Calculated properties

At the GGA-PBE level, K2TiMoO6 in P4/mmm (pressure: 20 GPa) shows an electronic density of states near the Fermi level (within about 0.2 eV) of 0.088 states/eV per atom. At the GGA-PBE level, LaAl2TiO6 in P3m1 shows an electronic density of states near the Fermi level (within about 0.2 eV) of 0.226 states/eV per atom. In experiments on MgGeN2 (Pna21), the band gap is 4.28 eV (film, optical transmittance). According to HSE06@PBE, orthorhombic MgGeN2 in Pna21 (+1.5% biaxial strain in the (001) plane) has a calculated Eg^dir of 3.814 eV. According to GGA-PBE, In3PAs2 in Imm2 has a lowest optical phonon frequency at Γ (imaginary shown as negative) of 52.22 1/cm. According to rigid-ion Morse (force field), Mg2ZnO3 in Immm (biaxial ε∥ = -2%, (010) plane) has a volume of 9.1 Å3/atom. According to SevenNet-0 (machine-learned potential), AuSn2Sb2 in Aea2 (biaxial ε∥ = -1%, (001) plane) has an E_strain of 0.480 meV per atom and an average of the two in-plane principal stresses (tension taken as positive) of -0.311 GPa. According to optB88-vdW, NbBiCl in P3m1 has an electronic density of states near the Fermi level (within about 0.2 eV) of 0.600 states/eV per atom and a mean Fermi velocity ⟨vF⟩ of 4.102 10⁵ m/s. At the r2SCAN meta-GGA level, ZnCd in Pm-3m (pressure: 1 GPa) shows a volume of 18.0 Å3/atom. At the DFT-LDA level, CuPt-type Ga2AsSb (-3% strain along the [1-100] axis, no transverse cell relaxation) shows an electronic density of states near the Fermi level (within about 0.2 eV) of 0.021 states/eV per atom, an E_strain of 8.559 meV per atom and a uniaxial stress (+ tensile, − compressive) of -3.741 GPa. At the GGA-PBEsol level, HfZr in P-6m2 shows a formation energy from the elements of 0.00 eV/atom. At the r2SCAN meta-GGA level, In4Al2As5Sb in Cm shows a CBM effective mass of 0.05 m_e. At the GGA-PBE level, Sc3Ru2 in P6_3/m shows a VRH shear modulus G of 30.83 GPa, a VRH Young's modulus of 84.11 GPa, a C11 of 132.4 GPa, a C12 of 79.84 GPa, a C13 of 81.15 GPa and a C33 of 192.8 GPa. At the GGA-PBE level, zirconium titanate in Pc shows a volume of 11.2 Å3/atom. According to SevenNet-l3i5 (machine-learned potential), BaTiSb2 in I4/mmm has a volume of 31.3 Å3/atom. According to GGA-PBEsol, WMo2 in Fmmm has a lowest optical phonon frequency at Γ (imaginary shown as negative) of 131.9 1/cm. At the rVV10 level, AuH4CoO4 in P-1 shows a formation energy from the elements of -0.83 eV/atom. At the GGA-PBEsol level, In3AlP2Bi2 in R3m shows an electronic density of states near the Fermi level (within about 0.2 eV) of 0.160 states/eV per atom, a VRH shear modulus G of 17.38 GPa, a VRH Young's modulus of 46.58 GPa, a C11 of 71.93 GPa, a C12 of 36.51 GPa and a C13 of 33.42 GPa. At the GGA-PBEsol level, AlGa2N3 in Cc (-0.5% strain applied along the [100] axis) shows a harmonic average of the effective mass of holes over crystal directions of 0.557 m_e, an E_strain of 0.267 meV per atom and a uniaxial stress (+ tensile, − compressive) of -1.444 GPa. According to GGA-PBEsol, LuZr in Cm (-0.8% strain applied along the [010] axis) has a unit cell dimension a of 11.95 Å, a cell parameter along the b axis of 3.268 Å, a length of lattice vector c of 11.50 Å, a density of 9.022 g/cc, an average nearest-neighbor distance of 3.155 Å and a shortest Zr nearest-neighbour distance of 3.130 Å. According to PBE+D3(BJ), zinc germanium dinitride in R3m has a VRH shear modulus G of 74.44 GPa, a VRH Young's modulus of 191.8 GPa, a C11 of 265.3 GPa, a C12 of 111.1 GPa, a C13 of 75.16 GPa and a C33 of 303.5 GPa. At the r2SCAN meta-GGA level, InAl5P2As4 in Pmm2 (biaxial ε∥ = +2.4%, (010) plane) shows a calculated Eg^dir of 1.627 eV. According to rev-vdW-DF2, an isolated sheet of NaSbSeTe (+2.4% uniaxial strain along the shortest lattice vector, other dimensions fixed) has an electron affinity (EA) of 4.68 eV. At the GGA-PBEsol level, an isolated sheet of In2SeS (+3% equibiaxial in-plane strain) (remark: doubtful) shows a harmonic average of the effective mass of holes over crystal directions of 2.839 m_e. In the lab, CuBr (F-43m) shows a longitudinal speed of sound of 3.33 km/s (single crystal, low temperature, resonant Brillouin scattering) and a Debye temperature of 163 K (from elastic constants, from the elastic constants measured by Hanson et al.). According to r2SCAN meta-GGA, gamma-cuprous bromide has a Poisson's ratio (Hill) of 0.402, a polycrystalline longitudinal sound velocity of 3.518 km/s, a speed of sound (shear waves, polycrystal) of 1.425 km/s and a Debye characteristic temperature from elastic data of 169.5 K. According to GFN1-xTB (tight binding), boron nitride in P-6m2 (pressure: 0.5 GPa) has a lowest optical phonon frequency at Γ (imaginary shown as negative) of 15.52 1/cm. At the r2SCAN meta-GGA level, Bi2RuAlO6 in Pmm2 (on the lattice of Bi2RuFeO6) shows an electronic density of states near the Fermi level (within about 0.2 eV) of 0.321 states/eV per atom, a spin polarisation of the electronic states near the Fermi level of -66.79 % and a largest local magnetic moment (spin contribution) of 0.293 μ_B. At the GGA-PBEsol level, AlB3N2Sb2 in R3m shows an electronic density of states near the Fermi level (within about 0.2 eV) of 0.117 states/eV per atom. According to GW (G₀W₀@PBE), β-NaS in P63/mmc (+0.5% uniaxial strain along [0001]) has a calculated Eg^dir of 2.852 eV. At the GGA-PBE level, FeAl2F9 in P-3m1 (biaxial ε∥ = -2%, (0001) plane) (remark: doubtful) shows an E_strain of 6.086 meV per atom. At the GGA-PBEsol level, ZrGeSi2O8 in P3m1 shows a calculated energy band gap of 4.39 eV. At the GGA-PBE level, VTiSi in F-43m shows an electronic density of states near the Fermi level (within about 0.2 eV) of 1.065 states/eV per atom, a mean Fermi velocity ⟨vF⟩ of 3.273 10⁵ m/s, a spin polarisation of the electronic states near the Fermi level of -24.78 % and a largest local magnetic moment (spin contribution) of 2.288 μ_B. According to MACE-MPA-0 (machine-learned potential), Ni4SiGe3 in Pm (biaxial ε∥ = +3%, (010) plane) has an E_strain of 8.143 meV per atom and an average of the two in-plane principal stresses (tension taken as positive) of 3.280 GPa.